{"compound": "Ba6Au3Sb2As", "space_group": "C2/m", "system": "Immm order", "method": "DFT-r2SCAN", "volume [Å^3/atom]": 34.0}
{"compound": "rhombohedral Ni6Se", "space_group": "R-3m", "method": "DFT-r2SCAN", "volume [Å^3/atom]": 11.1}
{"compound": "monoclinic C18H10Br2N2O4", "space_group": "P2_1/c", "system": "under 2 GPa pressure", "method": "r²SCAN+rVV10", "volume [Å^3/atom]": 9.9, "experiment": "C18H10Br2N2O4 (P21/c) at ambient pressure: volume = 11.87 Å³/atom (293 K, diffraction)"}
{"compound": "trigonal Sn4Ge2S3Te3", "space_group": "P3m1", "method": "DFT-PBEsol", "volume [Å^3/atom]": 25.4}